* ν-dysprosium borate: DFT (r2SCAN) mean atomic volume 11.0 Å^3/atom
* NdTeBr [Pmmn]: DFT-PBE mean atomic volume 42.1 Å^3/atom
* MnIr2Ga4 [I41/a]: DFT (r2SCAN) mean atomic volume 16.5 Å^3/atom
* Ca2Fe2Si2N [C2/m]: DFT (r2SCAN) mean atomic volume 16.1 Å^3/atom
* CaCu2S2 [I41/amd]: hybrid DFT (HSE06) mean atomic volume 20.1 Å^3/atom
* Li2CuP [Cmcm]: hybrid DFT (HSE06) mean atomic volume 14.7 Å^3/atom; vs lab value: Li2CuP (P-3m1): volume 13.68 Å³/atom (diffraction)
* Sc3Ni2Al3 [P-62m]: DFT-PBE mean atomic volume 17.3 Å^3/atom
* NiV2O6 (nickel metavanadate) [P-3]: DFT (r2SCAN) mean atomic volume 9.9 Å^3/atom; vs lab value: NiV2O6 (P-1): volume 10.88 Å³/atom (diffraction)
* RhGeTe [P21/c]: DFT (r2SCAN) mean atomic volume 20.1 Å^3/atom
* CsK2 [P63/mmc]: DFT-PBE mean atomic volume 88.4 Å^3/atom; vs lab value: volume 87.50 Å³/atom (diffraction)
* ordered Cs0.5Na0.5BaI2 [P21/c]: r²SCAN+rVV10 mean atomic volume 44.2 Å^3/atom
* Ni3UO6 [C2/m]: r²SCAN+rVV10 mean atomic volume 11.1 Å^3/atom